Calculated properties

With DFT (PBE), we obtain for BaPtO₃ (barium platinate) in P6₃/mmc, #194 a crystallographic density D$_x$ of 8.01 g/cm³, a decomposition energy (negative if stable) of -33 meV/atom and a cohesive energy of 4.86 eV per atom.
Calculations on orthorhombic KNaS in Pnma, #62 with HSE06 hybrid DFT yield a calculated minimum direct band gap of 3.61 eV.
With r2SCAN meta-GGA, we obtain for CaCrSiO5 in C2/c a cell volume per atom of 11.0 Å^3/atom.
Calculations on orthorhombic NaIn$_4$Br$_5$ in Cmcm, #63 with r²SCAN+rVV10 yield a crystallographic density D$_x$ of 4.62 g/cm³, a decomposition energy (negative if stable) of 56 meV/atom and a cohesive energy of 2.81 eV per atom.
With HSE06 hybrid DFT, we obtain for orthorhombic Cu$_3$NbPdS$_4$ in I222, #23 a calculated bandgap energy of 1.64 eV.
Calculations on tetragonal TlSe with HSEsol yield a cell volume per atom of 27.7 Å^3/atom. In experiments on it, the volume is 28.02 Å³/atom (diffraction).
With HSE06 hybrid DFT, we obtain for tetragonal CaSiN$_2$ in I$\bar{4}$2d, #122 a calculated minimum direct band gap of 5.64 eV. Measurements on CaSiN2 (orthorhombic, Pbca) find an optical gap of 4.16 eV (powder, diffuse reflection spectrum).
With derived from G0W0 with the Wannier-Mott model (from r²SCAN), we obtain for orthorhombic Li$_3$AlP$_2$ in Ibam, #72 a calculated optical bandgap mismatch relative to a target of 3.9 eV of 1.33 eV.
With r²SCAN+rVV10, we obtain for T′-La$_2$CuO$_4$ a crystallographic density D$_x$ of 6.77 g/cm³, a decomposition energy (negative if stable) of -10 meV/atom and a cohesive energy of 6.35 eV per atom. In experiments on La2CuO4 (Cmce), the density is 7.03 g/cm³ (single crystal, annealed in N2).
With DFT (PBE), we obtain for cubic Na$_2$ZrI$_6$ in Fd$\bar{3}$m, #227 a cell volume per atom of 80.4 Å^3/atom.
Calculations on orthorhombic BeTi$_2$O$_3$ in Amm2, #38 (non-spin-polarized) with r²SCAN+U yield a shear elastic modulus of 90.3 GPa and a Young's modulus of 237 GPa.
With r2SCAN meta-GGA, we obtain for hexagonal Ti$_2$CS in P6$_3$/mmc, #194 a shear elastic modulus of 141 GPa and a Young's modulus of 338 GPa. In experiments on it, the shear modulus is 128 GPa (hexagonal MAX phase, polycrystal, 298 K, sound velocities) and the Young's modulus is 290 GPa (hexagonal 211 MAX phase, ceramic, 300 K, ultrasonic echo-pulse).
Calculations on tetragonal Sr$_2$Fe$_2$O$_5$ in P4/mmm, #123 with r2SCAN meta-GGA yield a net magnetic moment μ of 0.00 Bohr magnetons per atom.
With r²SCAN+rVV10, we obtain for monoclinic W$_{10}$Si$_{20}$N$_{40}$Se$_3$ in C2, #5 a net magnetic moment μ of 0.00 Bohr magnetons per atom.
With r²SCAN+rVV10, we obtain for tetragonal PbF$_4$ in I4$_1$/amd, #141 a crystallographic density D$_x$ of 7.30 g/cm³ and a cohesive energy of 3.44 eV per atom. When PbF4 (I4/mmm) is measured, the density is 6.7 g/cm³ (293 K) and the cohesive energy is 3.02 eV per atom (heats of formation).
With HSEsol, we obtain for orthorhombic KAuTe$_2$ in Pmmm, #47 a crystallographic density D$_x$ of 5.66 g/cm³ and a decomposition energy (negative if stable) of 49 meV/atom.
With r2SCAN meta-GGA, we obtain for cubic YbZrF$_6$ in Fm$\bar{3}$m, #225 an ε(0) of 9.7.
Calculations on tetragonal BaSr$_3$S$_4$ in I4/mmm, #139 with HSE06 hybrid DFT yield a calculated minimum direct band gap of 3.34 eV.
Calculations on triclinic Cs$_5$Na$_4$Ce$_3$F$_{18}$ in P1, #1 with r²SCAN+U (remark: the magnetic order is undecided) yield a maximum local moment m$_{max}$ of 0.93 Bohr magnetons, a J$_s$ of 0.06 T and an energetic preference for ferromagnetism over the lowest-lying alternative ordering of 0.0 meV per magnetic atom.
With HSE06 hybrid DFT, we obtain for ZrNF in P21/c a calculated minimum direct band gap of 3.75 eV.
With PBEsol+DMFT at 600 K, we obtain for Rb2CrO3 in Pbcn a share of the density of states projected onto magnetic ions at the poorer edge of that gap of 66 %.
Calculations on tetragonal RbAgSe$_2$ in P4/mbm, #127 with HSEsol yield a cell volume per atom of 29.2 Å^3/atom.
Calculations on triclinic NbBe$_2$H$_9$ in P1, #1 with PBE0 yield a calculated bandgap energy of 4.31 eV.
With r²SCAN+U, we obtain for hexagonal Cs$_2$MgMnF$_6$ in P6$_3$mc, #186 a crystallographic density D$_x$ of 4.61 g/cm³ and a decomposition energy (negative if stable) of 11 meV/atom.